In experiments on Bi2O2Se (I4/mmm), the electronic permittivity is 13.3 (single crystal, in the basal plane, infrared reflectivity fit). r²SCAN shifted to the HSE06 gap with spin–orbit coupling predicts that Bi$_2$O$_2$Se [No. 139] has a long-wavelength limit of the optical refractive index n$_∞$ of 3.41, a high-frequency relative permittivity of 11.6, a refractive index at 589 nm of 4.29, a zero-frequency electronic birefringence Δn(0) of 0.419, a double refraction for 589 nm light of 0.775 and an optical absorption edge at 1 μm⁻¹ (direct transitions only) of 1.65 eV.

r²SCAN+rVV10 shifted to the HSE06 gap predicts that C$_{24}$H$_{26}$N$_4$O$_{14}$Zn [No. 2] has a long-wavelength limit of the optical refractive index n$_∞$ of 1.79, a high-frequency relative permittivity of 3.20, a refractive index at 589 nm of 1.85, a zero-frequency electronic birefringence Δn(0) of 0.462, a double refraction for 589 nm light of 0.548 and a V-number of 15.

r²SCAN shifted to the HSE06 gap gives Ca$_3$IK$_3$O$_8$ [No. 166] a long-wavelength limit of the optical refractive index n$_∞$ of 1.69, a high-frequency relative permittivity of 2.85, a refractive index at 589 nm of 1.73, a zero-frequency electronic birefringence Δn(0) of 0.024, a double refraction for 589 nm light of 0.024 and an optical absorption edge at 1 μm⁻¹ (direct transitions only) of 2.56 eV.

r²SCAN+rVV10 shifted to the HSE06 gap gives C4H5O2N3 [P21] a long-wavelength limit of the optical refractive index n$_∞$ of 1.77, a high-frequency relative permittivity of 3.12, a refractive index at 589 nm of 1.80, a zero-frequency electronic birefringence Δn(0) of 0.232, a double refraction for 589 nm light of 0.250 and a V-number of 30.

r²SCAN+rVV10 shifted to the HSE06 gap predicts that Cl$_6$NaTeTl [No. 163] has a long-wavelength limit of the optical refractive index n$_∞$ of 2.04, a high-frequency relative permittivity of 4.18, a refractive index at 589 nm of 2.18, a zero-frequency electronic birefringence Δn(0) of 0.017, a double refraction for 589 nm light of 0.023 and a V-number of 9.3.

r²SCAN+U shifted to the HSE06 gap predicts that Br$_4$Cl$_4$CrLi$_5$ [No. 65] has a long-wavelength limit of the optical refractive index n$_∞$ of 1.86, a high-frequency relative permittivity of 3.44, a refractive index at 589 nm of 1.91, a zero-frequency electronic birefringence Δn(0) of 0.056, a double refraction for 589 nm light of 0.079 and a V-number of 19.

r²SCAN+U shifted to the HSE06 gap predicts that MgNiO$_4$Pb [No. 74] has a long-wavelength limit of the optical refractive index n$_∞$ of 2.04, a high-frequency relative permittivity of 4.16, a refractive index at 589 nm of 2.11, a zero-frequency electronic birefringence Δn(0) of 0.100, a double refraction for 589 nm light of 0.110 and an optical absorption edge at 1 μm⁻¹ (direct transitions only) of 3.15 eV.

r²SCAN+U+rVV10 shifted to the HSE06 gap gives Cl$_8$Co$_2$K$_3$Na [No. 164] a long-wavelength limit of the optical refractive index n$_∞$ of 1.62, a high-frequency relative permittivity of 2.61, a refractive index at 589 nm of 1.64, a zero-frequency electronic birefringence Δn(0) of 0.033, a double refraction for 589 nm light of 0.036 and a V-number of 41.

r²SCAN+U+rVV10 shifted to the HSE06 gap predicts that sodium cerium manganese chloride (Na$_{2}$CeMnCl$_{8}$) [P2/m] has a long-wavelength limit of the optical refractive index n$_∞$ of 1.88, a high-frequency relative permittivity of 3.52, a refractive index at 589 nm of 1.80, a zero-frequency electronic birefringence Δn(0) of 0.201, a double refraction for 589 nm light of 0.335 and an optical absorption edge at 1 μm⁻¹ (direct transitions only) of 1.66 eV.

r²SCAN+rVV10 shifted to the HSE06 gap gives C$_3$H$_7$NO$_2$ [No. 19] a long-wavelength limit of the optical refractive index n$_∞$ of 1.56, a high-frequency relative permittivity of 2.44, a refractive index at 589 nm of 1.57, a zero-frequency electronic birefringence Δn(0) of 0.113, a double refraction for 589 nm light of 0.121 and a V-number of 66.

In experiments on As3H2NaO12Zn3 (C2/c), the refractive index is 1.753 (at 589 nm, middle principal value). r²SCAN shifted to the HSE06 gap gives As$_3$H$_2$NaO$_{12}$Zn$_3$ [No. 15] a long-wavelength limit of the optical refractive index n$_∞$ of 1.76, a high-frequency relative permittivity of 3.10, a refractive index at 589 nm of 1.78, a zero-frequency electronic birefringence Δn(0) of 0.035, a double refraction for 589 nm light of 0.036 and a V-number of 49.

r²SCAN shifted to the HSE06 gap predicts that NaUO$_{2}$(AsO$_{4}$) [P$\bar{1}$] has a long-wavelength limit of the optical refractive index n$_∞$ of 1.72, a high-frequency relative permittivity of 2.95, a refractive index at 589 nm of 1.74, a zero-frequency electronic birefringence Δn(0) of 0.069, a double refraction for 589 nm light of 0.066 and a V-number of 40.

r²SCAN shifted to the HSE06 gap gives CuAsP [P21/c] a long-wavelength limit of the optical refractive index n$_∞$ of 3.78, a high-frequency relative permittivity of 14.3, a refractive index at 589 nm of 4.69, a zero-frequency electronic birefringence Δn(0) of 0.218, a double refraction for 589 nm light of 0.629 and an optical absorption edge at 1 μm⁻¹ (direct transitions only) of 1.52 eV.

r²SCAN+U shifted to the HSE06 gap predicts that As$_2$FeH$_6$NO$_8$ [No. 2] has a long-wavelength limit of the optical refractive index n$_∞$ of 1.75, a high-frequency relative permittivity of 3.06, a refractive index at 589 nm of 1.78, a zero-frequency electronic birefringence Δn(0) of 0.074, a double refraction for 589 nm light of 0.082 and a V-number of 30.

r²SCAN shifted to the HSE06 gap predicts that Na$_3$S$_6$Sc$_2$Y [No. 12] has a long-wavelength limit of the optical refractive index n$_∞$ of 2.28, a high-frequency relative permittivity of 5.21, a refractive index at 589 nm of 2.41, a zero-frequency electronic birefringence Δn(0) of 0.140, a double refraction for 589 nm light of 0.183 and a V-number of 13.

r²SCAN+rVV10 shifted to the HSE06 gap gives FrYTe2 [R-3m] a long-wavelength limit of the optical refractive index n$_∞$ of 2.48, a high-frequency relative permittivity of 6.16, a refractive index at 589 nm of 2.78, a zero-frequency electronic birefringence Δn(0) of 0.064, a double refraction for 589 nm light of 0.113 and an optical absorption edge at 1 μm⁻¹ (direct transitions only) of 2.70 eV.

When Al2H4O9Si2 (Cc) is measured, the refractive index is 1.563 (dickite, at 589 nm) and the size of the birefringence is 0.006 (nacrite). r²SCAN+rVV10 shifted to the HSE06 gap predicts that Al$_2$H$_4$O$_9$Si$_2$ [No. 9] has a long-wavelength limit of the optical refractive index n$_∞$ of 1.55, a high-frequency relative permittivity of 2.40, a refractive index at 589 nm of 1.56, a zero-frequency electronic birefringence Δn(0) of 0.021, a double refraction for 589 nm light of 0.021 and a V-number of 90.

r²SCAN+rVV10 shifted to the HSE06 gap gives C$_{12}$H$_6$Br$_4$ [No. 15] a long-wavelength limit of the optical refractive index n$_∞$ of 1.89, a high-frequency relative permittivity of 3.58, a refractive index at 589 nm of 1.96, a zero-frequency electronic birefringence Δn(0) of 0.380, a double refraction for 589 nm light of 0.431 and a V-number of 19.

r²SCAN+U shifted to the HSE06 gap gives PrMnGeO5 [P-1] a long-wavelength limit of the optical refractive index n$_∞$ of 1.98, a high-frequency relative permittivity of 3.93, a refractive index at 589 nm of 2.03, a zero-frequency electronic birefringence Δn(0) of 0.175, a double refraction for 589 nm light of 0.211 and a V-number of 25.

r²SCAN shifted to the HSE06 gap predicts that Hf$_2$O$_6$PbSr [No. 44] has a long-wavelength limit of the optical refractive index n$_∞$ of 2.16, a high-frequency relative permittivity of 4.68, a refractive index at 589 nm of 2.22, a zero-frequency electronic birefringence Δn(0) of 0.013, a double refraction for 589 nm light of 0.014 and a V-number of 28.

r²SCAN+rVV10 shifted to the HSE06 gap predicts that SSn$_4$Te$_3$ [No. 31] has a long-wavelength limit of the optical refractive index n$_∞$ of 6.49, a high-frequency relative permittivity of 42.1, a refractive index at 589 nm of 3.76, a zero-frequency electronic birefringence Δn(0) of 0.499, a double refraction for 589 nm light of 0.574 and an optical absorption edge at 1 μm⁻¹ (direct transitions only) of 0.34 eV.

r²SCAN shifted to the HSE06 gap predicts that AsFeO$_3$ScSr$_2$ [No. 129] has a long-wavelength limit of the optical refractive index n$_∞$ of 2.62, a high-frequency relative permittivity of 6.88, a refractive index at 589 nm of 3.29, a zero-frequency electronic birefringence Δn(0) of 0.442, a double refraction for 589 nm light of 1.523 and an optical absorption edge at 1 μm⁻¹ (direct transitions only) of 1.32 eV.

r²SCAN+rVV10 shifted to the HSE06 gap predicts that C26H10F2N4Se2 [P-1] has a long-wavelength limit of the optical refractive index n$_∞$ of 2.43, a high-frequency relative permittivity of 5.92, a zero-frequency electronic birefringence Δn(0) of 1.000, a double refraction for 589 nm light of 1.036, an optical absorption edge at 1 μm⁻¹ (direct transitions only) of 0.88 eV and a calculated onset energy in excess of the band gap E$_g$ of 0.07 eV.

r²SCAN+rVV10 shifted to the HSE06 gap gives YKGeS3 [P2_1/m, No. 11] a long-wavelength limit of the optical refractive index n$_∞$ of 2.47, a high-frequency relative permittivity of 6.09, a refractive index at 589 nm of 2.75, a zero-frequency electronic birefringence Δn(0) of 0.453, a double refraction for 589 nm light of 0.886 and an optical absorption edge at 1 μm⁻¹ (direct transitions only) of 1.87 eV.

r²SCAN+U+rVV10 shifted to the HSE06 gap predicts that Br$_8$CrNa$_3$Rb$_3$ [No. 12] has a long-wavelength limit of the optical refractive index n$_∞$ of 1.64, a high-frequency relative permittivity of 2.67, a refractive index at 589 nm of 1.66, a zero-frequency electronic birefringence Δn(0) of 0.025, a double refraction for 589 nm light of 0.026 and a V-number of 35.

r²SCAN shifted to the HSE06 gap gives BrK$_2$N$_3$ [No. 127] a long-wavelength limit of the optical refractive index n$_∞$ of 1.71, a high-frequency relative permittivity of 2.93, a refractive index at 589 nm of 1.74, a zero-frequency electronic birefringence Δn(0) of 0.227, a double refraction for 589 nm light of 0.252 and a V-number of 30.

r²SCAN+rVV10 shifted to the HSE06 gap gives AgP$_{15}$ [No. 2] a long-wavelength limit of the optical refractive index n$_∞$ of 3.21, a high-frequency relative permittivity of 10.3, a refractive index at 589 nm of 3.85, a zero-frequency electronic birefringence Δn(0) of 0.385, a double refraction for 589 nm light of 0.764 and an optical absorption edge at 1 μm⁻¹ (direct transitions only) of 1.97 eV.

r²SCAN+U shifted to the HSE06 gap predicts that F$_5$Li$_5$MnO [No. 187] has a long-wavelength limit of the optical refractive index n$_∞$ of 1.48, a high-frequency relative permittivity of 2.18, a refractive index at 589 nm of 1.49, a zero-frequency electronic birefringence Δn(0) of 0.063, a double refraction for 589 nm light of 0.072 and a V-number of 42.

r²SCAN shifted to the HSE06 gap gives B$_2$F$_8$Sr [No. 12] a long-wavelength limit of the optical refractive index n$_∞$ of 1.40, a high-frequency relative permittivity of 1.95, a refractive index at 589 nm of 1.40, a zero-frequency electronic birefringence Δn(0) of 0.008, a double refraction for 589 nm light of 0.009 and a V-number of 150.

r²SCAN+rVV10 shifted to the HSE06 gap predicts that Cl$_6$KMgPd [No. 5] has a long-wavelength limit of the optical refractive index n$_∞$ of 1.90, a high-frequency relative permittivity of 3.61, a refractive index at 589 nm of 2.03, a zero-frequency electronic birefringence Δn(0) of 0.107, a double refraction for 589 nm light of 0.178 and an optical absorption edge at 1 μm⁻¹ (direct transitions only) of 1.90 eV.

r²SCAN+rVV10 shifted to the HSE06 gap predicts that AuKTe [No. 51] has a long-wavelength limit of the optical refractive index n$_∞$ of 2.73, a high-frequency relative permittivity of 7.44, a refractive index at 589 nm of 3.28, a zero-frequency electronic birefringence Δn(0) of 1.108, a double refraction for 589 nm light of 2.158 and an optical absorption edge at 1 μm⁻¹ (direct transitions only) of 1.76 eV.

r²SCAN+rVV10 shifted to the HSE06 gap predicts that C$_{13}$H$_9$Cl$_2$N$_5$O$_2$S [No. 2] has a long-wavelength limit of the optical refractive index n$_∞$ of 1.80, a high-frequency relative permittivity of 3.26, a refractive index at 589 nm of 1.85, a zero-frequency electronic birefringence Δn(0) of 0.283, a double refraction for 589 nm light of 0.315 and a V-number of 23.